Simulation summary

Task: estimate the hybrid DFT (HSE06) result for NaScSiO4 (space group Pnma, #62).
Answer: theoretical least direct gap 6.47 eV

Task: estimate the hybrid DFT (HSE06) result for RbSc3Ta2W2O16 (space group C2/m, #12).
Answer: theoretical least direct gap 4.50 eV, theoretical band gap with spin-orbit coupling 4.46 eV, density 5.23 g/cm³ and energy above competing phases 86 meV/atom

Task: estimate the hybrid DFT (HSE06) result for NaBeN (space group P4/nmm).
Answer: theoretical least direct gap 3.02 eV

Task: estimate the hybrid DFT (HSE06) result for La2LuAlSi2O10 (space group P-1, #2).
Answer: theoretical least direct gap 6.63 eV

Q: What does hybrid DFT (HSE06) give for Ra2CdO3 (space group Imm2)?
A: The theoretical least direct gap is 2.71 eV and the theoretical band gap with spin-orbit coupling is 1.83 eV.

Task: estimate the hybrid DFT (HSE06) result for manganese(III) arsenate (space group P2_1/c, #14).
Answer: theoretical least direct gap 3.11 eV

Task: estimate the hybrid DFT (HSE06) result for zinc metagermanate ilmenite.
Answer: theoretical least direct gap 4.63 eV

Task: estimate the hybrid DFT (HSE06) result for NaBiHf2O6 (space group R3, #146).
Answer: theoretical least direct gap 4.47 eV and theoretical band gap with spin-orbit coupling 4.06 eV

Q: What does hybrid DFT (HSE06) give for SrCaScTaO6 (space group Pc, #7)?
A: The theoretical least direct gap is 5.38 eV and the theoretical band gap with spin-orbit coupling is 5.29 eV.

Task: estimate the hybrid DFT (HSE06) result for zinc-blende GaAs (space group F-43m).
Answer: theoretical least direct gap 1.36 eV
Experiment gives it a band gap of 1.42 eV (sphalerite, 298 K).

Task: estimate the hybrid DFT (HSE06) result for α-arsenic selenide.
Answer: theoretical least direct gap 2.31 eV and theoretical band gap with spin-orbit coupling 1.97 eV
As measured, it has an optical gap of 2.0 eV (monoclinic, single crystal, 10 K, direct-transition fit to absorption edge). As measured, As2Se3 (phase not stated) has a smallest direct gap of 2.2 eV (single crystal, optical absorption and photoconduction).

Q: What does hybrid DFT (HSE06) give for Ca2Ga2O5 (space group Ima2, #46)?
A: The theoretical least direct gap is 4.03 eV, the theoretical band gap with spin-orbit coupling is 4.03 eV, the density is 4.57 g/cm³ and the energy above competing phases is 24 meV/atom.

Q: What does hybrid DFT (HSE06) give for LiSn2O3(OH)3 (space group Pmn2_1, #31)?
A: The theoretical least direct gap is 4.52 eV.

Q: What does hybrid DFT (HSE06) give for RbMgBO3 (space group P213)?
A: The theoretical least direct gap is 6.36 eV.

Task: estimate the hybrid DFT (HSE06) result for BiMg2ScO6 (space group R3).
Answer: theoretical least direct gap 3.51 eV, density 5.73 g/cm³ and energy above competing phases 40 meV/atom

Q: What does hybrid DFT (HSE06) give for Pb2TiO4 (space group P4_2/mbc, #135)?
A: The theoretical least direct gap is 2.71 eV and the theoretical band gap with spin-orbit coupling is 2.48 eV.

Task: estimate the hybrid DFT (HSE06) result for BaAl2HfO6 (space group P-1, #2).
Answer: theoretical least direct gap 6.53 eV

Q: What does HSE06+D3 give for NaInTe2 (space group I-42d, #122)?
A: The theoretical least direct gap is 2.17 eV and the density is 4.69 g/cm³.

Task: estimate the hybrid DFT (HSE06) result for coesite (SiO2) (space group C2/c).
Answer: theoretical least direct gap 7.90 eV
As measured, SiO2 (P42/mnm) has an optical gap of 8.75 eV (single crystal, 290 K, optical absorption threshold).

Task: estimate the hybrid DFT (HSE06) result for Y7Ta9O33 (space group Cm, #8).
Answer: theoretical least direct gap 4.84 eV, density 7.22 g/cm³ and energy above competing phases 47 meV/atom

Task: estimate the hybrid DFT (HSE06) result for (CO2)3(BCl3) (space group R3, #146).
Answer: theoretical least direct gap 6.39 eV

Task: estimate the hybrid DFT (HSE06) result for 2H-germanium carbide.
Answer: theoretical least direct gap 4.03 eV and theoretical band gap with spin-orbit coupling 3.24 eV

Q: What does hybrid DFT (HSE06) give for Y7H2O7F5 (space group P-1, #2)?
A: The theoretical least direct gap is 5.18 eV.

Q: What does r2SCAN+rVV10 give for Tl2HgCdInTa3O14 (space group C2/c)?
A: The theoretical least direct gap is 1.39 eV.